At the MS2 level, Mo3V (#123) shows a calculated E_gap of 0.00 eV. According to r2SCAN+rVV10, Pt2S2SeTe (#6) has a calculated E_gap of 0.00 eV. According to DFT (LDA), AlNbPt (#216) (remark: doubtful: it includes the strain energy of another functional's geometry) has an E_form of -0.67 eV atom⁻¹. At the DFT-HSE06 level, AgAlCdMnO4 (#82) shows an average volume per atom of 13.7 A^3/atom. According to PBEsol+DMFT, In4NiRh2 (#139) has a highest long-lived on-site d-electron moment in the paramagnetic (PM) phase of 0.057 Bohr magnetons, an instantaneous d-shell moment (maximum over sites) of 1.124 Bohr magnetons and a m*/m_band of 1.139. According to SOGGA, In3B2NAs4 (R3m) has a D(E) averaged from about 0.2 eV below to about 0.2 eV above E_F of 0.246 states/eV per atom. At the DFT-r2SCAN level, Pt4Ru2Sc3Zr3 (#139) shows a D(E) averaged from about 0.4 eV below to about 0.4 eV above E_F of 0.590 states/eV per atom and a Γ-point frequency of the computational cell's topmost phonon branch of 272.4 1/cm. According to WC, Ge3Lu4O14Si (#166) has a direction-averaged hole mass m_h (harmonic mean) of 1.516 m0. At the SevenNet-0 (machine-learned potential) level, F6IrNa (#166) shows an average volume per atom of 14.4 A^3/atom. At the PET-OMAD-S (machine-learned potential) level, barium aluminum tantalate (#225) shows a bulk modulus B of 168 GPa. At the DFT-HSE06 level, O6SnSrW (#149) shows an average volume per atom of 14.5 A^3/atom. At the TPSS level, Nb2PdPt3Ti6 (#107) (remark: doubtful: it includes the strain energy of another functional's geometry) shows a mixing enthalpy with respect to P4/mmm Ti3NbPd2 and P4/mmm Ti3NbPt2 of -6.887 meV per atom. At the rSCAN level, MgMn4Nb (#216) shows a D(E) averaged from about 0.2 eV below to about 0.2 eV above E_F of 0.609 states/eV per atom, a spin polarization near the Fermi level of -5.87 % and a max. atomic spin moment m_s of 3.693 Bohr magnetons. According to LAK, CoFeS2 (#115) (keeping the MnCoS2 lattice) has a D(E) averaged from about 0.2 eV below to about 0.2 eV above E_F of 0.370 states/eV per atom and a mean magnitude of the group velocity on the Fermi surface of 4.243 10⁵ m/s. According to HISS, ordered Ta0.5Nb0.5W (#225) has a calculated E_gap of 0.00 eV. According to r2SCAN+D3(BJ)-ATM, La5Ga (Cmmm) has an E_form of -0.18 eV atom⁻¹. At the B3LYP level, CdMg3STe3 (#160) shows a lowest zone-center optical phonon frequency (negative if imaginary) of 53.41 1/cm. According to PET-MAD-S 1.6 (machine-learned potential), RuZr2 (#164) (keeping the Ta2Ru lattice) (remark: without LO-TO splitting) has an ω_max(Γ) of 257 1/cm. According to DFT-PBEsol, AgBiF4 (I41/amd) has an average volume per atom of 15.0 A^3/atom. At the DFT-PBEsol level, ZrSiO4 (F-43m) (remark: without LO-TO splitting) shows an ω_max(Γ) of 1049 1/cm. When ZrSiO4 (zircon, tetragonal, I41/amd) is measured, the highest zone-centre phonon is 1008 cm⁻¹ (Raman spectroscopy). At the DFT (LDA) level, As3Sc4Se (#221) shows an average volume per atom of 19.1 A^3/atom. At the DFT-r2SCAN level, GeMo2Si7W2 (#107) (at 4.5 gigapascals) shows an a-axis lattice constant of 4.524 angstrom, a unit-cell edge length c of 15.63 angstrom, a mass per unit volume of 8.606 g/cm3, a mean nearest-neighbour distance of 2.579 angstrom, a shortest Ge–neighbor distance in the first coordination shell of 2.601 angstrom and a largest Ge–ligand distance in the first coordination shell of 2.645 angstrom. According to PET-MAD-S 1.6 (machine-learned potential), Au8ScTa (#83) has a Voigt–Reuss–Hill shear modulus of 34.74 GPa, an isotropic Young's modulus in the Voigt–Reuss–Hill (VRH) scheme of 95.76 GPa, a Γ-point frequency of the computational cell's topmost phonon branch of 203.8 1/cm, a mixing enthalpy with respect to I4/m TaAu4 and I4/m ScAu4 of -6.734 meV per atom, a Poisson's ratio (Voigt–Reuss–Hill average) of 0.378 and a longitudinal wave speed c_L in a polycrystal of 3.228 km/s. At the LDA (VWN) level, Al2SrTe4 (#97) (-2.25% (001) biaxial strain) shows a calculated E_g (direct) of 1.464 eV.